Calculated properties

[PBE+D3] MgO, sheet: electron affinity = 1.95 eV
[PBE] Ga2TeSe, two-dimensional (2D) nanosheet, uniaxially strained by -1% along a shortest lattice vector (remark: without LO-TO splitting): top optical phonon = 280 cm-1
[PET-OMat-S (machine-learned potential)] hP12-WB2 (P63/mmc), -2.4% biaxial strain in the (10-10) plane: volume = 8.9 Å³/atom; vs observed: unstrained WB2 (P63/mmc): volume = 8.91 Å³/atom (diffraction)
[SevenNet-0 (machine-learned potential)] InGaO3 (R32): energy of formation = -1.68 eV/atom
[LDA] trigonal ReSSe (No. 164): density of states within about 0.2 eV of the Fermi level = 0.630 states/eV per atom
[PBE] rhombohedral Pt4Pd (No. 166): volume = 15.5 Å³/atom
[LDA] monoclinic NbSe2Br2 (No. 12), ε_biax = +3.6% in the (001) plane (remark: doubtful): hole mass (harmonic mean over directions) = 1.420 m_e
[PBEsol+D3(BJ)] tetragonal SrSnO3 (I4/mcm): energy relative to the Pm-3m structure = -42.29 meV/atom
[PBE] trigonal tellurium (No. 152), ε_biax = -1.5% in the (10-10) plane (remark: without LO-TO splitting): top optical phonon = 132 cm-1; vs observed: unstrained Te (hexagonal (trigonal) tellurium, P3121): highest zone-centre phonon = 141.1 cm⁻¹ (Raman)
[MACE-MPA-0 (machine-learned potential)] tetragonal Pb2ZrHfO6 (No. 99): lowest optical phonon at the zone centre (negative if imaginary) = -57.25 cm⁻¹
[HSE06] orthorhombic Al4O5 (No. 63): theoretical band gap = 1.91 eV
[PBE] orthorhombic CuAsO2 (No. 71), at p = 4 GPa: volume = 14.6 Å³/atom
[WC] CdSe, sheet (remark: doubtful): electron affinity = 4.94 eV
[SevenNet-l3i5+D3(BJ) (machine-learned potential)] tetragonal Pb2TiSnO6 (No. 123): shear modulus (Hill average) = 85.17 GPa, Young's modulus (Hill average) = 217.1 GPa, elastic constant C11 = 280.3 GPa, elastic constant C12 = 95.07 GPa, elastic constant C13 = 100.5 GPa, elastic constant C33 = 289.8 GPa
[GFN1-xTB (tight binding)] WMo3S8 (Pmm2) (remark: doubtful: it relaxed to a cell whose proportions differ from the given one's by over 8%): hole mass (harmonic mean over directions) = 0.943 m_e, shear modulus (Hill average) = 27.92 GPa, Young's modulus (Hill average) = 71.80 GPa, Poisson's ratio (Hill average) = 0.286
[LDA] monoclinic gallium niobate (No. 12): volume = 12.3 Å³/atom; vs observed: GaNbO4 (C2): volume = 12.59 Å³/atom (diffraction)
[PET-OMat-S (machine-learned potential)] orthorhombic CZTSe (No. 38): energy relative to the I-42m order = 27.29 meV/atom
[PBE] vanadium ditelluride, two-dimensional (2D) nanosheet: mean distance to the nearest neighbour = 2.705 Å, height between the outermost atoms = 3.472 Å, lattice constant a = 3.592 Å, mean distance from the V site to its 6 nearest neighbours = 2.705 Å
[PBE] tetragonal HfFe4Si2 (No. 136): net moment = 0.49 μB/atom
[MACE-MPA-0+D3(BJ) (machine-learned potential)] orthorhombic MgSn2O5 (No. 63), +1% axial strain in the [010] direction: volume = 13.2 Å³/atom
[PBEsol] orthorhombic Mn2Pt3Ni3 (No. 47): energy of formation = -0.24 eV/atom
[PBE] fluorite ceria, +3% axial strain in the [111] direction: static permittivity = 32.5; vs observed: unstrained CeO2 (Fm-3m): static permittivity = 26 (bulk)
[LAK] monoclinic Ta5Pt3Si8 (No. 6): density of states within about 0.4 eV of the Fermi level = 0.341 states/eV per atom
[PBEsol] tetragonal antimony tetroxide (No. 136): density of states within about 0.2 eV of the Fermi level = 0.319 states/eV per atom, energy relative to the C2/c structure = 182.4 meV/atom